First-principles data

At the PBEsol level, Al2PAs (space group R3m) (+1.5% isotropic strain within the (0001) plane) shows a lowest optical phonon frequency at Γ (imaginary shown as negative) of 86.79 cm-1 and a mean electronic dielectric constant ε_∞ of 8.990.
At the LAK level, CoHg5O6 (space group P3m1) shows a net magnetization of 0.27 μB per atom.
According to r2SCAN, CdSnHg2Se4 (space group Pmmm) has a crystallographic density D_x of 8.108 g/cc, a nearest-neighbor distance averaged over all atoms of 2.871 angstrom, an a-axis length of 4.101 angstrom, a b lattice parameter of 5.792 angstrom, a cell length c of 8.175 angstrom and an average of the 6 shortest interatomic distances from the Se site of 2.896 angstrom.
At the LDA level, zinc-blende AgI shows an E_f of -0.41 eV/atom. Experiment gives AgI (F-43m) a formation enthalpy of -14.91 kcal/mol (zinc blende (γ)).
At the PBEsol level, HfGeO4 (space group Pmn21) (-0.8% isotropic strain within the (001) plane) shows a maximum distance from Hf to its first-shell neighbors of 2.113 angstrom and a lattice strain perpendicular to the (001) planes of 1.223 %.
According to PET-OMat-S (machine-learned potential), Ga2Al3As4Sb (space group R3m) has a bulk modulus B_0 of 59 GPa.
According to HSE06, AlBN2 (space group Amm2) has a calculated direct band gap of 3.988 eV.
According to rev-vdW-DF2, Sn2Ge2SSe3 (space group Pm) (+2.4% [100] uniaxial strain, lateral dimensions fixed) has a nearest-neighbor distance averaged over all atoms of 2.606 angstrom, a min. Ge–1NN distance of 2.441 angstrom and a maximum distance from Ge to its first-shell neighbors of 2.648 angstrom.
According to vdW-DF-cx, Pb2Sn2Se3Te3 (space group Cm) has a density of states within about 0.2 eV of the Fermi energy of 0.451 states/eV per atom.
At the r2SCAN level, Hf3ZrO8 (space group Cmmm) (at 7.5 GPa) shows an a-axis length of 7.077 angstrom, a b lattice parameter of 10.01 angstrom, a cell length c of 3.539 angstrom, a crystallographic density D_x of 9.999 g/cc, a nearest-neighbor distance averaged over all atoms of 2.162 angstrom and a min. Zr–1NN distance of 2.176 angstrom.
According to PBE, a nanosheet of CdI2 (-2% equibiaxial in-plane strain) has a conduction-band effective mass of 0.48 mₑ.
According to PBEsol+D3(BJ), SnGeO4 (space group Cmmm) (remark: without LO-TO splitting) has a highest Γ-point phonon frequency of 781 cm-1.
At the PET-OMat-S (machine-learned potential) level, HfTiVN3 (space group P3m1) shows a mean atomic volume of 10.1 Å³ per atom.
According to PBE, MoB2 (space group P63/mmc) (+1.5% biaxial strain in the (11-20) plane) has a mean atomic volume of 9.8 Å³ per atom. When unstrained MoB2 (P6/mmm) is measured, the volume is 8.36 Å³/atom (diffraction).
At the r2SCAN level, TaNbMo2Al12 (space group Pmmm) (biaxially strained by +3% in the (001) plane, cell otherwise fixed) shows a nearest-neighbor distance averaged over all atoms of 2.760 angstrom, a min. Mo–1NN distance of 2.694 angstrom and a maximum distance from Mo to its first-shell neighbors of 2.918 angstrom.
According to LDA, Zn3PSb (space group Pmm2) (+1.2% biaxial strain in the (001) plane) has a density of states within about 0.2 eV of the Fermi energy of 0.162 states/eV per atom and an average in-plane normal stress (+ tensile, − compressive) of 1.168 GPa.